Computed values

With LDA, we obtain for Cu8SeO3 [F-43m] a volume of 14.3 Å³ per atom.
Calculations on BaSnSeTe [Pmm2] with OFR2 yield a volume of 36.0 Å³ per atom.
With r²SCAN, we obtain for SnHf2 [Cmmm] (ε_biax = +1% in the (100) plane) a volume of 21.7 Å³ per atom.
Calculations on SnMoHf [I4/mmm] with r²SCAN+SOC yield a volume of 20.2 Å³ per atom.
Calculations on PtZr3Se8 [P-3m1] with HSE06+D3(BJ) yield a volume of 22.7 Å³ per atom.
Calculations on Al4CuPd2 [P4/mmm] with r²SCAN yield a volume of 15.1 Å³ per atom.
With HSE06, we obtain for CuPt2Hf [P4/mmm] a volume of 15.6 Å³ per atom.
Calculations on W4MoAl [P4/mmm] with r²SCAN+rVV10 yield a volume of 15.6 Å³ per atom.
With EAM (force field), we obtain for Mo2Al [I4/mmm] (remark: doubtful: it relaxed to a cell whose proportions differ from the given one's by over 8%) a volume of 16.2 Å³ per atom.
Calculations on SiO2 [I4/m] with SOGGA yield a volume of 9.5 Å³ per atom. In experiments on SiO2 (P3221), the volume is 12.54 Å³/atom (diffraction).
Calculations on BiAlCaO [P63mc] with PET-MAD-S 1.6+D3(BJ) (machine-learned potential) yield a volume of 22.0 Å³ per atom.
With PBEsol, we obtain for HfMgO3 [R32] a volume of 12.1 Å³ per atom.